trigonal Sn<sub>2</sub>ZrS<sub>5</sub>Se (P3m1, #156), biaxially strained by +1.6% in the (0001) plane; r2SCAN+D3(BJ); strain component in the direction normal to (0001): -1.081 %
orthorhombic barium strontium sulfide (BaSr<sub>2</sub>S<sub>3</sub>) (Immm, #71); PET-OMat-S (machine-learned potential); volume: 31.5 Å^3/atom
PtPd2 (Cmcm), -4.5% uniaxial strain along [001], other dimensions held; PBEsol; electronic density of states near the Fermi level (within about 0.2 eV): 1.753 states/eV per atom; E<sub>strain</sub>: 28.52 meV/atom; uniaxial normal stress (compression negative): -14.79 GPa
BaSrCaS3 (C2/m); MACE-MPA-0+D3(BJ) (machine-learned potential); volume: 27.3 Å^3/atom
HgPb3STe3 (R3m); OFR2; ΔE<sub>f</sub>: -0.23 eV per atom
HfPdGa (P-6m2); r2SCAN; min. optical phonon freq. at Γ (imag. as negative): 95.36 cm^-1
CuYIn (P63/mmc); r2SCAN; K<sub>0</sub>: 77 GPa
tetragonal strontium iridium gallium nitride (Sr<sub>2</sub>IrGaN) (P4/mmm, #123); PBEsol; in-plane ρ<sub>0</sub> × λ (⊥ c): 14.20 10⁻¹⁶ Ω m²; ρ × λ parallel to the c axis: 8.620 10⁻¹⁶ Ω m²; polycrystalline Poisson's ratio ν (Hill average): 0.307; longitudinal wave speed c<sub>L</sub> in a polycrystal: 4.146 km/s; aggregate shear-wave velocity V<sub>S</sub>: 2.189 km/s; elastic-constant Debye temperature T<sub>D</sub>: 261.6 K
RhCuAl3 (I4mm); MACE-MPA-0 (machine-learned potential); ΔE<sub>f</sub>: -0.47 eV per atom
rhombohedral TlLi<sub>2</sub>AsCl<sub>6</sub> (R-3, #148); RS-DDH; theoretical min. direct gap: 4.699 eV
4H-stannic sulfide, shear strain of +0.75% between the [1-100] and [11-20] directions; PET-OMat-S+D3(BJ) (machine-learned potential) (remark: without LO-TO splitting); highest optical phonon frequency at Γ: 358 cm^-1 [expt.: unstrained SnS2 (P-3m1): highest zone-centre phonon = 339 cm⁻¹ (single crystal, room-temperature far-infrared reflectivity)]
tetragonal Al<sub>2</sub>Ga<sub>4</sub>P<sub>3</sub>As<sub>3</sub> (P-4m2, #115), +4.5% uniaxial strain parallel to [100]; GFN1-xTB (tight binding); E<sub>strain</sub>: 11.19 meV/atom; uniaxial normal stress (compression negative): 3.493 GPa
cubic MgCd<sub>2</sub>Zn intermetallic (Fm-3m, #225); PBEsol; min. optical phonon freq. at Γ (imag. as negative): 88.13 cm^-1
tetragonal silver titanium selenide (Ag<sub>4</sub>TiSe<sub>4</sub>) (I-42m, #121); r2SCAN; ΔE<sub>f</sub>: -0.50 eV per atom
rhombohedral Pb<sub>3</sub>HgSe<sub>3</sub>Te (R3m, #160); PET-OMAD-S (machine-learned potential) (remark: without LO-TO splitting); highest optical phonon frequency at Γ: 166 cm^-1
TiRuRhSn (F-43m); HSE06; electronic density of states near the Fermi level (within about 0.2 eV): 0.881 states/eV per atom; mean Fermi speed: 2.491 10⁵ m/s
rhombohedral francium rubidium silver phosphide (FrRb<sub>2</sub>Ag<sub>3</sub>P<sub>2</sub>) (R-3m, #166); PBEsol (remark: doubtful); ⟨ε<sub>∞</sub>⟩: 7.630; zero-frequency electronic refractive index (directional average): 2.762
monoclinic silver magnesium indium selenide (AgMgInSe<sub>3</sub>) (Cm, #8); PET-OMat-S (machine-learned potential); ΔE<sub>f</sub>: -0.69 eV per atom
cubic LiMgIrSn intermetallic (F-43m, #216); PET-OMAD-S (machine-learned potential); longitudinal wave speed c<sub>L</sub> in a polycrystal: 4.272 km/s; aggregate shear-wave velocity V<sub>S</sub>: 2.210 km/s; elastic-constant Debye temperature T<sub>D</sub>: 292.4 K
LiFeF4 (Cmmm); r2SCAN; largest on-site spin moment: 4.115 μB
BaBe2P2 (I4/mmm); MACE-MPA-0 (machine-learned potential); Hill shear modulus: 37.28 GPa; VRH Young's modulus: 94.64 GPa; C11: 152.1 GPa; C12: 17.20 GPa; C13: 42.28 GPa; C33: 109.3 GPa
cubic scandium zirconium nitride (ScZr<sub>3</sub>N) (Pm-3m, #221); LDA; electronic density of states near the Fermi level (within about 0.2 eV): 0.912 states/eV per atom
orthorhombic Sn<sub>2</sub>GeSiO<sub>8</sub> (Cmmm, #65); r2SCAN; conduction-band effective mass: 0.26 m_e
tetragonal AgCuIn intermetallic (I4mm, #107), biaxially strained by -4.5% in the (100) plane; PBEsol (remark: without LO-TO splitting); highest optical phonon frequency at Γ: 177 cm^-1